Calculated properties

- CoFBr (space group P2₁/m): r²SCAN+rVV10 ΔHf -1.49 eV per atom
- yttrium nitride (space group P6₃/mmc), +4.5% [11̄00]/[112̄0] shear strain: DFT-HSE06 calculated direct band gap 1.978 eV [measured: unstrained YN (Fm-3m): smallest direct gap 1.45 eV (powder, optical absorption edge)]
- La4SeS3At4 (space group Cm): HSE06+D3(BJ) electron effective mass m* 1.02 m_0
- Ti₄SiC₂Sb (space group P6̄m2): DFT-r2SCAN ΔHf -0.83 eV per atom
- AlIn₃AsSb₃ (space group Pmm2): DFT-PBEsol ΔHf -0.11 eV per atom
- LiBa2NS (space group P4/mmm): PET-OMat-S (machine-learned potential) elastic stiffness coefficient c44 16.92 GPa, Poisson's ratio (Voigt–Reuss–Hill average) 0.246, aggregate compressional wave velocity VP 4.274 km/s, transverse wave speed cT in a polycrystalline solid 2.482 km/s, elastic-constant Debye temperature TD 281.6 K
- Al4La (space group I4/mmm), on the lattice of Mg4La: MS1 electronic density of states near the Fermi level (within about 0.2 eV) 0.579 states/eV per atom
- IrIn₂ (space group Fm3̄m): SCAN cell volume per atom 20.8 Å^3/atom
- Nb₃Mo₃SnGe (space group R3): LDA+SOC (remark: doubtful: it includes the strain energy of another functional's geometry) ΔHf -0.22 eV per atom
- NbRuRhAl (space group P4mm): OFR2 electronic density of states near the Fermi level (within about 0.2 eV) 0.633 states/eV per atom, average Fermi velocity 4.131 10⁵ m/s
- KSrHgP (space group F4̄3m): PET-MAD-S 1.6 (machine-learned potential) aggregate compressional wave velocity VP 3.322 km/s, transverse wave speed cT in a polycrystalline solid 1.868 km/s, elastic-constant Debye temperature TD 202.8 K
- Cu2Ga2Se3Te (space group C2): DFT-HSE06 minimum optical phonon frequency ω_min at the Γ point (imaginary modes negative) 61.49 cm-1
- AuSnSb2 (space group Cmmm): PET-MAD-S 1.6 (machine-learned potential) minimum optical phonon frequency ω_min at the Γ point (imaginary modes negative) 28.25 cm-1
- TiNbIn (space group I4mm): DFT-PBEsol electronic density of states near the Fermi level (within about 0.2 eV) 1.173 states/eV per atom, average Fermi velocity 2.393 10⁵ m/s, direction-averaged ωp 3.506 eV, basal-plane Drude plasma energy ħω_p 3.901 eV, c-axis Drude plasma frequency 2.539 eV, direction-averaged resistivity scaling figure of merit (ρ0λ) 11.52 10⁻¹⁶ Ω m²
- V₅Ni (space group P2/m): DFT-PBEsol cell volume per atom 12.5 Å^3/atom
- calcium metagermanate perovskite (space group Pnma), biaxially strained by -0.75% in the (100) plane: DFT-r2SCAN a 5.314 Å, lattice parameter b 7.393 Å, lattice parameter c 5.222 Å, D_calc 5.204 g/cc, ⟨dNN⟩ 1.975 Å, smallest first-neighbour distance of calcium 2.312 Å [measured: CaGeO3 (Pnma): a = 5.269, b = 7.445, c = 5.261 Å (diffraction, on the paper's own axes); unstrained CaGeO3 (perovskite, Pnma): density 5.17 g/cm³]